formula & symmetry & case & functional & remark & result & observed \\
\hline
Na₃ClI₂ & P3̄m1 & - & PBE & - & computed max. energy gap near E_F 3.294 eV; computed energy separation between the highest filled and lowest empty states 3.294 eV & - \\
zincblende indium monoarsenide & - & - & PBE & doubtful: the k-mesh, or the interpolation on it, may be too coarse & modulus of rigidity (Hill average) 18.84 GPa; aggregate Young's modulus Y (VRH) 50.05 GPa; C11 66.39 GPa; C12 39.73 GPa; C44 23.75 GPa; VRH Poisson's ratio 0.328 & shear modulus 29.5 GPa (isotropic average of measured elastic constants), Young's modulus 76 GPa (polycrystal), C11 84.4 GPa (cubic), C12 45.26 GPa, C44 39.6 GPa (single crystal, 298 K, adiabatic), Poisson's ratio 0.3 \\
Sn₂GeSi₃N₈ & Pm & - & PET-OMat-S+D3(BJ) (machine-learned potential) & - & mean atomic volume 13 Å³/atom & - \\
CdSnCl4 & C2/m & sheet, 2 layers & rev-vdW-DF2 & - & cleavage energy E_cl 0.2 J/m^2 & - \\
(0001)-oriented hcp elemental lead surface & P6₃/mmc & slab thickness = 8.8 Å & LDA & - & work function 4.4 eV & Pb (Fm-3m): work function 4 eV (value at 0 K) \\
Ta₂TiMoS₈ & Pmm2 & neutral Ta vacancy (site 2 of 2), 24-atom supercell, elemental reference states & r²SCAN+D3(BJ) & - & defect formation energy 5.9 eV & - \\
Ti₅Nb₂C₃N₄ & R3m & - & PBE & - & average DOS within approximately ±0.4 eV of the Fermi level 0.350 states/eV per atom & - \\
InAlO₃ & R32 & - & PBEsol & - & C44 83.00 GPa; VRH Poisson's ratio 0.305; polycrystalline longitudinal sound velocity 7.346 km/s; polycrystalline transverse sound velocity 3.892 km/s; Debye characteristic temperature from elastic data 589.7 K & - \\
Ti₂WGe₆ & C222 & - & LDA & - & computed E_gap 0.0 eV & - \\
Hf₂Sn₂S₇Te & Cm & - & r2SCAN & - & unit-cell parameter a 12.86 Å; length of lattice vector b 7.472 Å; c-axis lattice parameter 7.399 Å & - \\
TaNbRu₂ & P4/mmm & W incorporated on the Ta sublattice, -0.8% equibiaxial strain parallel to (001), W doping level 25% & PBE & - & average DOS within approximately ±0.4 eV of the Fermi level 0.865 states/eV per atom & - \\
TlPb & - & (11-20) film, approx. thickness: 10 Å, orientation: {110} (parent cubic basis), substitution: In for outermost Pb & LDA & - & mean nearest-neighbour (NN) spacing 3.221 Å; vertical distance between the top and bottom atoms 8.211 Å; distance from a substituted site to the nearest host atom in the film 3.145 Å & - \\
GeSc2Te4 & - & Pb substituting for Sc in a sheet, 1 in 8 & PBE & doubtful & work function 5.4 eV & - \\
TaMo₃N₄ & - & (10-10) film, ≈7 Å thick, N → C substitution at the outermost N sites & PBE & - & average DOS within approximately ±0.2 eV of the Fermi level 0.518 states/eV per atom & - \\
NbWS4 & P-6m2 & neutral W vacancy, 24-atom cell, from the pure elements & PBE+D3(BJ) & - & defect formation energy 6.3 eV & - \\
AuAg2 & P-3m1 & In substituting for Ag, 25% In & LDA+SOC & - & average DOS within approximately ±0.4 eV of the Fermi level 0.304 states/eV per atom & - \\
InGa2AlSb3As & Cm & - & LDA & - & average DOS within approximately ±0.4 eV of the Fermi level 0.046 states/eV per atom; energy of mixing ΔE_mix (reference states: InGa₂AlSb₄ and InGa₂AlAs₄, both in space group Cm) 24.70 meV per atom & - \\
(100)-oriented CdZnF₄ surface & Cmmm & slab thickness = 13.9 Å & PBE & doubtful: it includes the strain energy of another functional's geometry & surface energy σ 0.6 J/m^2 & - \\
In3GaAl2As6 & Pm & - & PET-OMat-S (machine-learned potential) & - & modulus of rigidity (Hill average) 30.29 GPa; aggregate Young's modulus Y (VRH) 76.81 GPa; highest zone-center phonon frequency of the computed cell 333.3 cm-1; energy of mixing ΔE_mix (reference states: In₂AlAs₃ and Ga₂AlAs₃, both in space group Pm) 11.31 meV per atom; VRH Poisson's ratio 0.268; empirical Vickers hardness estimate 4.574 GPa & - \\
CuZnAl₄ & I422 & Cd incorporated on the Cu sublattice, substituted fraction x = 1/4 & PBE & - & average DOS within approximately ±0.4 eV of the Fermi level 0.282 states/eV per atom & - \\
NbWS₂Se₂ & P6̄m2 & Sb incorporated on the S sublattice, doped with 25% antimony & GFN1-xTB (tight binding) & doubtful: it relaxed to a cell whose proportions differ from the given one's by over 8% & average DOS within approximately ±0.4 eV of the Fermi level 0.633 states/eV per atom & - \\
GaAlAsSb & P3m1 & Se incorporated on the Sb sublattice, biaxially strained by -2% in the ordered crystal's own (0001) plane, 1 out of 9 & PBE & doubtful: it includes the strain energy of another functional's geometry & ΔE_sub -0.8 eV & - \\
AlBN2 & Cm & Cd substituting for Al, 12.5% Cd & PBE & - & unit-cell parameter a 5.915 Å; length of lattice vector b 2.698 Å; c-axis lattice parameter 4.914 Å; mean distance between the dopant and its 4 nearest neighbours 2.195 Å; change in average atomic volume 4.068 % & - \\
Zr₂Rh₄AlPb & R3̄m & Nb incorporated on the Zr sublattice, substituted fraction x = 1/8 & PBEsol & - & average DOS within approximately ±0.4 eV of the Fermi level 0.570 states/eV per atom & - \\
Sn2SSe3 & P21/m & sheet, 3 layers & rev-vdW-DF2 & doubtful & electron effective mass 0.49 m0 & - \\
Bi₂SSeTe & R3m & sheet, layer number N = 1 & optB88-vdW & doubtful & VBM depth below vacuum 5.6 eV & - \\
HfZrNbN₃ & Imm2 & neutral Nb vacancy, 30-atom simulation cell & r2SCAN & - & average DOS within approximately ±0.4 eV of the Fermi level 0.268 states/eV per atom & - \\
PbBrI & R3m & - & rev-vdW-DF2 & - & unit-cell parameter a 4.496 Å; c-axis lattice parameter 20.07 Å; crystallographic density D_x 5.870 g/cm3; mean nearest-neighbour (NN) spacing 3.125 Å; average spacing between neighboring layers 6.690 Å & - \\
Ca₃Au & Pnma & - & r2SCAN & doubtful: it includes the strain energy of another functional's geometry & ΔH_f -0.5 eV atom⁻¹ & - \\
Ga₂In₃As₅ & Cm & neutral As vacancy (site 4 of 5), 40-atom simulation cell & PBEsol+D3(BJ) & doubtful & net spin magnetisation per cell 0.001 Bohr magnetons; largest local magnetic moment (spin contribution) 0.000 Bohr magnetons & - \\
(010)-oriented V₂HfTa₂C₅ surface & Imm2 & slab thickness = 4.4 Å & PBEsol & - & average DOS within approximately ±0.2 eV of the Fermi level 0.434 states/eV per atom & - \\
beta-GaS & P63/mmc & - & PBE+D3(BJ) & - & computed minimum vertical band gap 1.675 eV & smallest direct gap 2.79 eV (powder, diffuse reflectance) \\